Computed values

Crystal  Symmetry  Case  Functional  Remark  Result  experiment
monoclinic LaYTaNbO$_{8}$  C2  -  G0W0+BSE  doubtful  E$_{b}$^exc of the direct-exciton ground state 1.091 eV; spectral position of the lowest-energy bright exciton 5.558 eV; RI at 589 nm (incl. excitons) 2.136  -
orthorhombic Li$_{3}$BiO$_{4}$  Fmmm  -  HSE06+BSE  -  E$_{b}$^exc of the direct-exciton ground state 0.511 eV  -
BiSeI  P21/m  sheet, 1 layer  HSE06+BSE  -  E$_{b}$^exc of the direct-exciton ground state 0.737 eV; spectral position of the lowest-energy bright exciton 2.073 eV  -
monoclinic GeSi$_{5}$ (0 0 1) surface  P2/c  H-terminated 4.1 Å slab  HSE06+BSE  -  E$_{b}$^exc of the direct-exciton ground state 0.909 eV; spectral position of the lowest-energy bright exciton 2.885 eV  -
Rb2CdCl2Br2  I4/mmm  (001) surface, 8.4 Å film  HSE06+BSE  -  E$_{b}$^exc of the direct-exciton ground state 1.543 eV; spectral position of the lowest-energy bright exciton 2.952 eV  -
monoclinic CaH$_{4}$O$_{2}$BrCl  Cm  -  HSE06+BSE  -  E$_{b}$^exc of the direct-exciton ground state 1.173 eV; spectral position of the lowest-energy bright exciton 5.240 eV; strong-absorption onset (α = 10 μm⁻¹) 5.109 eV; R(589 nm) 7.028 %; refractive index n (λ = 589 nm) 1.722  -
ScF3  Pm-3m  -  G0W0+BSE  -  E$_{b}$^exc of the direct-exciton ground state 2.434 eV; spectral position of the lowest-energy bright exciton 9.823 eV; RI at 589 nm (incl. excitons) 1.415  refractive index 1.4 (single crystal, refractometry at 589 nm)
Na2BaSrB2O6  Cm  -  G0W0+BSE  -  E$_{b}$^exc of the direct-exciton ground state 0.797 eV; RI at 589 nm (incl. excitons) 1.763  -
orthorhombic BeCdSe$_{2}$ (0 1 0) surface  Pmc2$_{1}$  7.0 Å thick layer  HSE06+BSE  -  E$_{b}$^exc of the direct-exciton ground state 0.678 eV; spectral position of the lowest-energy bright exciton 2.159 eV  -
tetragonal strontium hydride iodide  P4/nmm  free-standing 2D crystal, 1 monolayer  HSE06+BSE  -  E$_{b}$^exc of the direct-exciton ground state 1.252 eV; spectral position of the lowest-energy bright exciton 4.216 eV  -
rhombohedral Sr$_{2}$CaP$_{2}$O$_{8}$  R$\bar{3}$m  -  G0W0+BSE  -  E$_{b}$^exc of the direct-exciton ground state 0.707 eV; spectral position of the lowest-energy bright exciton 8.004 eV; RI at 589 nm (incl. excitons) 1.736  -
Ag2PdF4  P21/c  (010) surface, 4.4 Å film  HSE06+BSE  -  E$_{b}$^exc of the direct-exciton ground state 2.806 eV; spectral position of the lowest-energy bright exciton 1.578 eV  -